Calculated properties

## Sc5Ir4In (P4/mmm), (110)-oriented surface, 8.8 Å film
HSE06 results
calculated band gap: 0.00 eV

## TiVCrMn (P4mm), (110)-oriented surface, 10.2 Å film
HSE12s results
calculated band gap: 0.00 eV

## Ga3PAs2 (Pm), neutral arsenic-site vacancy (V_As) (site 2 of 4), 24-atom cell, from the pure elements
PET-OMat-S+D3(BJ) (machine-learned potential) results
formation energy: 2.91 eV

## ScZr3Zn8 (P3m1), Mg substituting for Zr (next to 12 Zn and 4 Zr), 1 in 9
HSE06 results
remark: doubtful: it includes the strain energy of another functional's geometry
substitution energy: 0.37 eV

## CuAu-ordered copper aluminum diselenide (P-4m2)
HSE06+D3(BJ) results
calculated widest gap near the Fermi level: 2.145 eV
calculated gap between filled and empty levels: 2.145 eV
experiment: CuAlSe2 (I-42d): band gap 2.61 eV (diffuse reflectance)

## SrMgPt2Sn (I-4m2), (100)-oriented surface, 6.5 Å film
TM results
remark: doubtful: it includes the strain energy of another functional's geometry
surface energy: 1.15 J/m²

## BeLa3AlS7 (P63), Sn substituting for Al, 1 in 4
PBEsol results
substitution energy: 2.76 eV

## HfScZnAl3 (R3m)
PET-OMAD-S (machine-learned potential) results
volume: 16.9 Å³ per atom

## Ga5AlAsSb5 (P3m1), neutral gallium-site vacancy (V_Ga) (site 2 of 5), 36-atom cell
LDA results
calculated gap between filled and empty levels: 0.000 eV

## Ca5LaN4 (C2/m), (100)-oriented surface, 22.7 Å film
r2SCAN+SOC results
surface energy: 0.61 J/m²

## BaPt2CuGa4 (R-3m), neutral platinum on the gallium site (Pt_Ga) (10-fold site), 32-atom cell, from the pure elements
r2SCAN results
formation energy: 0.02 eV

## palladium monotelluride (PdTe) (R3m), (11-20)-oriented surface, 11.0 Å film
r2SCAN results
surface energy: 0.45 J/m²

## Ca2Au4Ga3Sn (P-4m2), neutral calcium-site vacancy (V_Ca), 30-atom cell
AM05 results
density of states within about 0.4 eV of the Fermi level: 0.399 states/eV per atom

## In9SnBi2 (P4/mmm), neutral indium-site vacancy (V_In) (site 2 of 4), 24-atom cell, from the pure elements
AM05 results
remark: doubtful: it includes the strain energy of another functional's geometry
formation energy: 0.42 eV

## BaSrAg2Sn12 (I4/mmm)
TM results
remark: doubtful: it includes the strain energy of another functional's geometry
formation energy: -0.22 eV per atom

## Pt2Sn3 (R-3c), (11-20)-oriented surface, 10.2 Å film
LDA results
density of states within about 0.2 eV of the Fermi level: 0.494 states/eV per atom